Al2ZnZr (No. 123) was studied in DFT (r2SCAN), where its bulk modulus equals 112 GPa.
Within r2SCAN+rVV10, indium monosulfide (No. 225) is found to have a bulk modulus of 69 GPa.
Within DFT (r2SCAN), Ag5B3 (No. 140) is found to have a bulk modulus of 123 GPa.
Nb3Ba2KO9 (No. 164) was studied in DFT (r2SCAN), where its bulk modulus equals 189 GPa.
SnIrLa (No. 189) was studied in DFT (r2SCAN), where its bulk modulus equals 112 GPa.
Magnéli phase V5O9 (No. 2) was studied in r2SCAN+U, where its bulk modulus equals 194 GPa.
InCdPSe (No. 31) was studied in r2SCAN+rVV10, where its bulk modulus equals 61 GPa.
Within DFT (r2SCAN), C14 Be2W is found to have a bulk modulus of 227 GPa.
Within DFT (r2SCAN), Mn2MgSi2 (No. 139) is found to have a bulk modulus of 102 GPa.
MoNb15O40F (No. 5) was studied in DFT (r2SCAN), where its bulk modulus equals 169 GPa.
ZnMgCaP2 (No. 156) was studied in r2SCAN+rVV10, where its bulk modulus equals 69 GPa.
AlPt3Ni12 (No. 123) was studied in DFT (r2SCAN), where its bulk modulus equals 215 GPa.
Within r2SCAN+rVV10, Nb7LaO12 (No. 14) is found to have a bulk modulus of 187 GPa.
InHg2AgTe4 (No. 121) was studied in r2SCAN+rVV10, where its bulk modulus equals 44 GPa.
Within r2SCAN+U+rVV10, CaTiB2O6 (No. 148) is found to have a bulk modulus of 137 GPa.
filled skutterudite Fe4NdSb12 was studied in DFT (r2SCAN), where its bulk modulus equals 76 GPa.
Within DFT (r2SCAN), cobalt monoboride (No. 62) is found to have a bulk modulus of 326 GPa.
HgP (No. 166) was studied in DFT (r2SCAN), where its bulk modulus equals 27 GPa.
Sc3Te4 (No. 160) was studied in r2SCAN+rVV10, where its bulk modulus equals 34 GPa.
Within DFT (r2SCAN), ZnCa4O5 (No. 79) is found to have a bulk modulus of 116 GPa.
BeSr2O3 (No. 64) was studied in DFT (r2SCAN), where its bulk modulus equals 107 GPa.
Within DFT (r2SCAN), Al5Ba3 (No. 194) is found to have a bulk modulus of 36 GPa.
Ga2Zr (No. 65) was studied in DFT (r2SCAN), where its bulk modulus equals 109 GPa.
In the lab, ScN (Fm-3m) shows a bulk modulus of 221 GPa (powder, synchrotron XRD in a diamond anvil cell to 53.9 GPa). Within r2SCAN+rVV10, rock-salt scandium nitride is found to have a bulk modulus of 217 GPa.